| Formula | Symmetry | Case | Theory | Result | measured |
|---|---|---|---|---|---|
| α-gallium trifluoride(10-14) | - | F-terminated, with GaF beneath, from the bulk band edges | r2SCAN meta-GGA | conduction band minimum below the vacuum level 6.26 eV | - |
| bixbyite scandium(III) oxide | - | O-site Cl (Cl_{O}) | r²SCAN with HSE06 band edges | unpaired electron number in the q = +1 state 0.00; unpaired electron number in the q = 0 state 1; unpaired electron number in the q = -1 state 0.00 | - |
| tetragonal CaCu2O4 | No. 88 | H interstitial (H_{i}) | HSE06 hybrid DFT | (0/+) CTL above the VBM 1.67 eV; (0/+) CTL below the CBM 0.60 eV | - |
| monoclinic cesium trichlorostannate(001) | No. 14 | Cl-terminated, with Sn beneath, from the bulk band edges | r²SCAN+rVV10 | conduction band minimum below the vacuum level 3.11 eV | CsSnCl3 (Pm-3m): electron affinity = 3.47 eV (film, IPES aligned with DFT DOS) |